Benchmark for gamma-Ni

Cohesive energy
- calculated, DFT (PBE): 4.76 eV/atom
- calculated, r2SCAN+rVV10: 4.91 eV/atom
- calculated, r2SCAN meta-GGA: 4.65 eV/atom
- expt.: 429.7 kJ/mol, or 4.454 eV per atom (fcc, heat of sublimation)

Mean speed of sound
- calculated, r2SCAN meta-GGA: 3.81 km/s
- expt.: 3.367 km/s (Debye average of CRC Handbook measured speeds)

Plasma energy
- calculated, DFT (PBE): 6.973 eV
- calculated, rev-vdW-DF2: 7.07 eV
- calculated, rSCAN: 7.573 eV
- calculated, WC: 6.991 eV
- calculated, LDA (VWN): 7.184 eV
- calculated, r2SCAN meta-GGA: 7.79 eV
- calculated, PW91: 7.048 eV
- calculated, r2SCAN+rVV10: 7.787 eV
- calculated, revPBE: 6.871 eV
- calculated, r2SCAN, from the Fermi surface: 7.81 eV
- calculated, DFT (PBEsol): 7.22 eV
- calculated, DFT-LDA: 7.188 eV
- calculated, AM05: 7.319 eV
- calculated, r2SCAN, from the optical spectrum: 7.79 eV
- expt.: 4.9 eV

C44
- calculated, r2SCAN+D3: 156 GPa
- calculated, DFT-LDA: 157.9 GPa
- calculated, MACE-MPA-0 (machine-learned potential): 136 GPa
- calculated, CHGNet 0.3.0 (machine-learned potential): 99.7 GPa
- calculated, revTPSS: 160.7 GPa
- calculated, WC: 136.2 GPa
- calculated, DFT (PBE): 129.5 GPa
- calculated, SevenNet-0 (machine-learned potential): 116.9 GPa
- calculated, PBE+D3: 149 GPa
- calculated, PBE+rVV10L: 135 GPa
- calculated, DFT (PBEsol): 148.9 GPa
- calculated, BLYP: 98.3 GPa
- calculated, ADP (force field): 129.5 GPa
- calculated, r2SCAN meta-GGA: 146.3 GPa
- expt.: 125 GPa (fcc)

Resistivity at 300 K
- calculated, phonons alone in PBEsol, with the spins held in order, at 300 K: 1.68 μΩ cm
- calculated, DFT (PBEsol): 1.7 μΩ cm
- expt.: 6.84 μΩ cm (fcc, 293 K)
- expt.: 6.99 μΩ cm (fcc)
- expt.: 6.9 μΩ cm (fcc, 293 K)

Lattice constant a
- calculated, optB86b-vdW: 3.49 Å
- calculated, MS2: 3.471 Å
- calculated, OFR2: 3.466 Å
- calculated, LAK: 3.553 Å
- calculated, HSE06+D3: 3.453 Å
- calculated, vdW-DF2: 3.614 Å
- calculated, r2SCAN0: 3.632 Å
- calculated, DFT-LDA: 3.424 Å
- calculated, DFT (PBEsol): 3.463 Å
- calculated, r2SCAN meta-GGA: 3.478 Å
- calculated, HSE06 hybrid DFT: 3.51 Å
- calculated, B3LYP: 3.548 Å
- calculated, PBE+D3: 3.478 Å
- calculated, DFT (PBE): 3.518 Å
- expt.: 3.524 Å (fcc)